{"compound": "In₃BP₂Sb₂", "space_group": "Cm, No. 8", "method": "OFR2", "atomic volume [A^3/atom]": 25.4}
{"compound": "ordered GaP₀.₂₅As₀.₅Sb₀.₂₅", "space_group": "I4̄, No. 82", "system": "-3% [110] uniaxial strain, lateral dimensions fixed", "method": "DFT (r2SCAN)", "softest optical mode frequency at q = 0 (negative if unstable) [1/cm]": 76.33}
{"compound": "Mg2Zr2Al", "space_group": "I4/mmm", "method": "r²SCAN+rVV10+SOC", "atomic volume [A^3/atom]": 21.0}
{"compound": "Ag₈Al", "space_group": "I4/mmm, No. 139", "system": "(110) biaxial strain, ε = +3%", "method": "EAM (force field)", "atomic volume [A^3/atom]": 17.3}
{"compound": "ordered Ba₀.₅Sr₀.₅MoO₄", "space_group": "I4̄m2, No. 119", "measured": "Ba0.5Sr0.5MoO4 (alloy, I41/a): band gap 4.71 eV (nanostructure, UV-visible absorption)", "method": "hybrid DFT (HSE06)", "theoretical band gap [eV]": 5.41}
{"compound": "Sr6SSe3Te2", "space_group": "C2/m", "method": "PET-OMAD-S (machine-learned potential)", "ΔE_f [eV per atom]": -1.96}
{"compound": "Mg₂SiTe₂Se₂", "space_group": "Fmm2, No. 42", "method": "vdW-DF", "isotropic shear modulus μ (Hill approximation) [GPa]": 11.90, "E_VRH [GPa]": 30.55, "highest zone-center phonon frequency of the computed cell [1/cm]": 374.7, "alloy formation enthalpy from the I4̄2m parent compounds Mg₂SiSe₄ and Mg₂SiTe₄ [meV per atom]": 7.962, "ν_VRH": 0.284, "longitudinal sound speed in the polycrystalline material [km/s]": 3.322}
{"compound": "ordered BeS₀.₈Te₀.₂", "space_group": "I4̄m2, No. 119", "method": "DFT (r2SCAN)", "hole effective mass (harmonic mean over directions) [mₑ]": 0.442}
{"compound": "ordered Ba₃Mg₀.₅Zn₀.₅Se₄", "space_group": "R32, No. 155", "method": "DFT (r2SCAN)", "softest optical mode frequency at q = 0 (negative if unstable) [1/cm]": 48.47}
{"compound": "TiRu", "space_group": "P4/mmm, No. 123", "measured": "TiRu (Pm-3m): volume 14.42 Å³/atom (diffraction)", "method": "PET-OMat-S (machine-learned potential)", "atomic volume [A^3/atom]": 14.6}
{"compound": "MgZrIrIn", "space_group": "F4̄3m, No. 216", "system": "uniaxial strain ∥ [110]: +1.5%", "method": "DFT-PBEsol", "strain energy E_s [meV per atom]": 1.668, "σ_uniaxial (tensile > 0) [GPa]": 2.043}
{"compound": "Cd₃Hg₂ZnS₆", "space_group": "P3m1, No. 156", "method": "hybrid DFT (HSE06)", "a-axis lattice constant [Å]": 4.116, "c-axis length [Å]": 20.22, "D_calc [g/cm^3]": 5.574, "average nearest-neighbour interatomic distance [Å]": 2.502}